DFT results

formula, space group, system, method, remark, result, lab value
HgCd3Se3Te, P3m1, -, M06-SX, -, calculated Eg 0.54 eV, -
LaYSc2Au4Si4, C2/m, -, PBEsol, -, frequency of the lowest Γ-point optical mode (negative values denote imaginary frequencies) -125.4 1/cm, -
RbKO, "R-3m, no. 166", -, r2SCAN, without LO-TO splitting, highest optical phonon frequency at Γ 288 1/cm, -
Si2Ge3C, Imm2, -, AM05, -, volume 18.0 A^3/atom, -
InB₃N₃As, "R3m, no. 160", -, PBEsol, doubtful: the cell is unstable against strain in DFT, elastic tensor component C11 -93.39 GPa; elastic tensor component C12 438.6 GPa; elastic tensor component C13 155.3 GPa; elastic tensor component C33 248.2 GPa; elastic tensor component C44 43.64 GPa, -
CsNa₂Bi, "Pmmn, no. 59", uniaxial strain ∥ [010]: -1%, HSE06, without LO-TO splitting, highest optical phonon frequency at Γ 182 1/cm, -
LiHg₂BSe₄, "I-4, no. 82", -1.5% biaxial strain parallel to (001), r2SCAN, -, strain perpendicular to the (001) plane 1.813 %, -
MoGaSb, "I4mm, no. 107", in the unit cell of MoAlSb, LDA, -, density of states N(E) averaged over approximately EF ± 0.2 eV 0.202 states/eV per atom; average electron speed at the Fermi level 3.429 10⁵ m/s, -
Hf₅Al₂, "C2/m, no. 12", at 6 GPa, HSE06, -, volume 19.6 A^3/atom, -
Ta₄Mo, "I4/m, no. 87", -, PBEsol, -, incompressibility 218 GPa, -
AuAg₂Zn, "P4/mmm, no. 123", -, HSE06, -, heat of formation -0.11 eV atom⁻¹, -
Cu₂GaAlTe₂Se₂, "C2, no. 5", -, HSE06, -, heat of formation -0.57 eV atom⁻¹, -
AsP, "P-3m1, no. 164", at 4 GPa, r2SCAN+D3(BJ), -, volume 19.7 A^3/atom, -
Cs₂Ag₂SiC₃, "Pmm2, no. 25", -, r2SCAN, -, mean clamped-ion dielectric constant 3.779; static refractive index n(0) averaged over directions 1.944, -
LiHSe (lithium hydroselenide), "Cc, no. 9", -, PET-OMat-S (machine-learned potential), -, frequency of the lowest Γ-point optical mode (negative values denote imaginary frequencies) 65.88 1/cm, -
Ta₃TiCo₂, "Fmm2, no. 42", -, r2SCAN, -, lattice parameter a 4.992 Å; lattice parameter b 8.484 Å; lattice parameter c 8.544 Å; D_calc 13.01 g/cm3; average nearest-neighbor distance ⟨dNN⟩ 2.548 Å; average bond length from Ti to its 15 closest atoms 2.954 Å, -
LaPdCo₄, "Cmmm, no. 65", -, MACE-MPA-0 (machine-learned potential), -, frequency of the lowest Γ-point optical mode (negative values denote imaginary frequencies) 76.17 1/cm, -
Hf₃S₄Se₂, "P3m1, no. 156", -, rSCAN, -, directionally averaged hole effective mass (harmonic mean) 0.337 m0, -
Sc₂NiZnSi₂, "Pmm2, no. 25", -, PBEsol, doubtful: it relaxed to a cell whose proportions differ from the given one's by over 8%, volume 15.3 A^3/atom, -
Nb₈NiRu₃, "C2/m, no. 12", -, SevenNet-0 (machine-learned potential), doubtful: it relaxed to a cell whose proportions differ from the given one's by over 8%, Hill shear modulus 11.98 GPa; aggregate Young's modulus Y (VRH) 35.24 GPa; highest Γ-point phonon frequency of the simulation cell 199.0 1/cm; Voigt-Reuss-Hill Poisson ratio ν_VRH 0.471; longitudinal sound speed in the polycrystalline material 4.871 km/s; polycrystalline transverse sound velocity 1.147 km/s, -
Pt₂CuAl, "I4/mmm, no. 139", -, PET-OMat-S (machine-learned potential), -, volume 14.1 A^3/atom, -
SiH₃I, "Pmn2₁, no. 31", at 4.5 GPa, HSE06+BSE, -, n at 589 nm including e–h interaction 2.321, -
Cu₃Co₄Ge₂, "P-3m1, no. 164", -, PBEsol, -, polycrystalline transverse sound velocity 2.737 km/s; Debye temperature (elastic) 409.8 K, -
CsC2O2, C2/m, -, PBEsol, -, heat of formation -1.10 eV atom⁻¹, -
Ge2TeSe4S2, C2, -, rVV10, -, density of states N(E) averaged over approximately EF ± 0.2 eV 0.181 states/eV per atom, -
MgZr4Zn, P4/mmm, -, PBEsol, -, volume 20.8 A^3/atom, -
L12 TaRh₃, "Pm-3m, no. 221", -3.6% axial strain along [110] at fixed cross-section, HSE06, -, calculated Eg 0.00 eV, -
MoIr₃, "P6₃/mmc, no. 194", +1.5% biaxial strain parallel to (0001), HSE06, -, volume 14.4 A^3/atom, unstrained MoIr3 (P63/mmc): volume 14.29 Å³/atom (diffraction)
Ta₂V₃Re, "R-3m, no. 166", -, PBEsol, without LO-TO splitting, highest optical phonon frequency at Γ 425 1/cm, -
YIn₂SbTe₆, "Pm, no. 6", in the unit cell of BiIn₂SbTe₆, HSE06, -, calculated minimum vertical band gap 1.017 eV, -
MgIn2SeS3, P1, +1.2% uniaxial strain along [100], HSE06, -, calculated minimum vertical band gap 2.749 eV, -
FeCo₂NiB₂, "Fmm2, no. 42", -, HSE06, -, magnetization M 1.15 μB per atom, -